{"compound": "ordered Ga₀.₇₅Al₀.₂₅As", "space_group": "#38", "method": "GGA-PBEsol", "volume per atom [A^3/atom]": 23}
{"compound": "ordered In₀.₅Ga₀.₂₅Al₀.₂₅P", "space_group": "#25", "method": "PET-MAD-S 1.6 (machine-learned potential)", "volume per atom [A^3/atom]": 23}
{"compound": "wurtzite aluminium nitride", "method": "GGA-PBE", "volume per atom [A^3/atom]": 11, "experiment": "volume 10.43 Å³/atom (diffraction)"}
{"compound": "LaAgO₂", "space_group": "#166", "method": "SevenNet-0 (machine-learned potential)", "volume per atom [A^3/atom]": 20}
{"compound": "CuCo₂Ge₂", "space_group": "#51", "method": "r²SCAN", "volume per atom [A^3/atom]": 13}
{"compound": "Cu₂AgIn", "space_group": "#123", "method": "PET-MAD-S 1.6 (machine-learned potential)", "volume per atom [A^3/atom]": 15}
{"compound": "IrPt", "space_group": "#187", "system": "(1+1) SL", "method": "GGA-PBE", "volume per atom [A^3/atom]": 15}
{"compound": "In2NaLiO2", "space_group": "P4/mmm", "system": "1 + 1 superlattice", "method": "GGA-PBE", "volume per atom [A^3/atom]": 16}
{"compound": "LiCuClBr", "space_group": "Pm", "system": "1 + 1 superlattice", "method": "PET-OMat-S (machine-learned potential)", "volume per atom [A^3/atom]": 22}
{"compound": "HfSiC₂", "space_group": "#186", "method": "GGA-PBEsol", "volume per atom [A^3/atom]": 13}
{"compound": "CuAu-ordered GaP₀.₅As₀.₅", "method": "PET-OMAD-S (machine-learned potential)", "volume per atom [A^3/atom]": 21}
{"compound": "Al₃Ga₃P₄As₂", "space_group": "#8", "system": "(1+1) SL", "method": "MACE-MPA-0 (machine-learned potential)", "volume per atom [A^3/atom]": 22}
{"compound": "KLaTiRuO₆", "space_group": "#123", "system": "(2+2) SL", "method": "GGA-PBEsol", "volume per atom [A^3/atom]": 12}
{"compound": "titanium monoaluminide", "space_group": "#129", "system": "(2+2) SL", "method": "GGA-PBEsol", "volume per atom [A^3/atom]": 16}
{"compound": "MgTlH₃", "space_group": "#221", "method": "GGA-PBE", "volume per atom [A^3/atom]": 13}
{"compound": "TiMoSiGe", "space_group": "#187", "system": "(2+2) SL", "method": "PET-OMAD-S (machine-learned potential)", "volume per atom [A^3/atom]": 15}
{"compound": "ordered Sn₀.₅Ge₀.₅SSe", "space_group": "#156", "system": "(1+1) SL", "method": "DFT-LDA", "volume per atom [A^3/atom]": 21}
{"compound": "Be₂YNbSiGe", "space_group": "#164", "system": "(2+2) SL", "method": "r²SCAN", "volume per atom [A^3/atom]": 15}
{"compound": "AlInGaP₂As", "space_group": "#25", "system": "(1+1) SL", "method": "PET-MAD-S 1.6 (machine-learned potential)", "volume per atom [A^3/atom]": 23}
{"compound": "PbSiSn₂", "space_group": "#160", "method": "PET-OMAD-S (machine-learned potential)", "volume per atom [A^3/atom]": 32}
{"compound": "Ti4Al2BiSb", "space_group": "Pmm2", "system": "2 + 2 superlattice", "method": "PET-OMat-S (machine-learned potential)", "volume per atom [A^3/atom]": 19}
{"compound": "CuRuRhNiAl₄", "space_group": "#6", "system": "(2+2) SL", "method": "PET-OMat-S (machine-learned potential)", "volume per atom [A^3/atom]": 13}
{"compound": "SnPbP2", "space_group": "P2/m", "system": "1 + 1 superlattice", "method": "MACE-MPA-0 (machine-learned potential)", "volume per atom [A^3/atom]": 27}
{"compound": "ordered Al₀.₅Ga₀.₅P₀.₅As₀.₅", "space_group": "#25", "system": "(3+3) SL", "method": "DFT-LDA", "volume per atom [A^3/atom]": 21}